Simulation summary

Within r²SCAN+rVV10, Ba2TiO4 [I4/mmm, no. 139] is found to have a mean atomic volume of 15 Å³ per atom. Experiment gives Ba2TiO4 (P21/c) a volume of 17.61 Å³/atom (diffraction).
zinc-blende BeTe was studied in r²SCAN+rVV10, where its ΔHf equals -0.5 eV/atom.